Computed values

crystal & symmetry & method & ΔHf [eV atom⁻¹] & observed \\
\hline
Co₂VGa intermetallic & Fm3̄m & r2SCAN+rVV10 & -0.33 & formation enthalpy = -113 kJ/mol (at 298 K, by direct synthesis calorimetry) \\
σ-Ta2Al & P42/mnm & vdW-DF-cx & -0.23 & formation enthalpy = -34.2 kJ/mol, or -0.118 eV/atom (298 K, Knudsen effusion mass spectrometry) \\